* Ba1 Sb1 Y1 (I4/mmm), no spin: DFT-r2SCAN ρ_calc 5.30 g/cc, atomisation energy per atom 3.90 eV per atom, D(EF) 1.589 per eV per atom
* Ag3 Si1 Sr1 (P4/nmm): DFT-r2SCAN shear modulus of elasticity 21 GPa, Young's modulus 57 GPa
* Cu3 K3 P2 (R-3m): DFT-r2SCAN V/N 23.1 A^3/atom; vs observed: volume = 23.53 Å³/atom (diffraction)
* Bi1 Ca3 P1 (Pm-3m), (1 1 0) slab: r²SCAN+rVV10 (remark: may be polar) surface formation energy 1.28 J/m²
* NH4CoPO4·6H2O (Pmn21): r²SCAN+U+rVV10 (remark: the magnetic order is undecided) total magnetic moment per atom 0.10 μ_B/atom
* Cl4 Na10 O3 (I4/mmm): DFT-HSE06 calculated Eg 3.57 eV
* ordered Ta0.5Nb0.5O2 (C2/m): DFT-r2SCAN average voltage vs. Li down to 0.05 V 0.81 V, lithium storage capacity with a lower cutoff voltage of 0.05 V 635 mAh/g, relative volume change upon reaction with lithium down to 0.05 V 89 %
* Fe6 Ge5 Li1 (R-3m): DFT-r2SCAN V/N 13.4 A^3/atom; vs observed: volume = 13.38 Å³/atom (diffraction)
* Li2 Mg1 S4 Sn1 (I-4): DFT-r2SCAN bulk modulus K 39 GPa
* B2 C3 Th3 (P2/m): DFT-r2SCAN calculated Eg 0.00 eV
* sulvanite Cu3VS4 (P-43m): DD-r²SCANH with spin-orbit coupling calculated Eg 2.14 eV; vs observed: band gap = 1.55 eV (powder, optical spectroscopy)
* Co1 Sc1 Si3 (Cmmm): DFT-r2SCAN ρ_calc 4.15 g/cc, E_hull (compound itself excluded from the hull) 19 meV atom⁻¹, atomisation energy per atom 5.12 eV per atom, D(EF) 0.42 per eV per atom
* O4 Ti2 V1 (C2/m), start: HSE06: G0W0 from HSE06 G₀W₀(HSE06) fundamental gap 2.36 eV, smallest direct QP gap between same-spin bands from one-shot GW on HSE06 2.48 eV, exchange splitting of the conduction band minimum from G0W0 on top of HSE06 0.00 eV, VBM exchange splitting ΔEex (G₀W₀/HSE06) 0.00 eV
* Bi1 O7 Ru2 (I212121): r²SCAN+DMFT at 600 K, paramagnetic maximum root-mean-square z component of the instantaneous local moment in DMFT 1.85 μ_B, calculated paramagnetic-phase band gap from dynamical mean-field theory 0.0 eV
* Ge1 Sc1 Se3 (Cmc21): DFT-HSE06 calculated Eg 0.00 eV
* α-Sr3(PO4)2: DFT-HSE06 calculated Eg 7.44 eV
* B4 Mn3 Mo3 (Amm2): r²SCAN+DMFT at 600 K with a fixed double counting magnetic-ion contribution to the states at the poorer edge of the DMFT gap (0 if there is no gap or a wide band sets it) 0.00 %, DMFT average long-lived local moment per Mn atom 1.41 μ_B
* MgCdZn2Se4 (I-42m), (001) surface: DFT-r2SCAN surface formation energy 0.52 J/m²
* Al1 Cd2 Cu1 Se4 (I-42m): DFT-r2SCAN total magnetic moment per atom 0.00 μ_B/atom
* Fe2 Ge1 (P-3m1), (01-12) slab: DFT-r2SCAN workfunction 4.54 eV
* La3AlO6 (Cmc21): r²SCAN+U ρ_calc 5.76 g/cc, E_hull (compound itself excluded from the hull) 23 meV atom⁻¹
* Zr4BN3 (P63/mmc): DFT-r2SCAN ρ_calc 6.73 g/cc, E_hull (compound itself excluded from the hull) 209 meV atom⁻¹, atomisation energy per atom 6.89 eV per atom, D(EF) 0.47 per eV per atom
* Pb3 Sn1 Te4 (Pm-3m), (1 0 0) slab: r²SCAN+rVV10 surface formation energy 0.34 J/m²
* Li2 Mg1 Se4 Sn1 (I-4): DFT-r2SCAN V/N 25.8 A^3/atom
* Ba2 Ni1 Zn1 (Amm2): DFT-r2SCAN V/N 34.7 A^3/atom
* As2 Co3 O8 (P21/c), temperature: 1200: PET-OMat corrected by r²SCAN+U, by classical dynamics mean linear thermal expansion coefficient from 300 to 1200 K by molecular dynamics with a DFT-corrected potential 13.7 ×10⁻⁶ K⁻¹
* beta-Ti3Au, (2 2 1) slab: DFT-PBEsol workfunction 3.73 eV
* Ga5 Mn2 (P4/mbm): DFT-r2SCAN formation energy per atom -0.15 eV per atom
* cubic TiS2 (Fd-3m), (1 0 0) slab: DFT-r2SCAN surface formation energy 0.44 J/m²
* Cu2GaAlTe4 (I-4): DFT-r2SCAN formation energy per atom -0.38 eV per atom
* Ge3 Mn5 (P63/mcm), (0001) slab: DFT-r2SCAN workfunction 3.99 eV
* rorisite (CaClF): diffusion Monte Carlo on cohesion (with LDA's fixed nodes, against r²SCAN) ΔE_coh (DMC − DFT) -0.06 eV per atom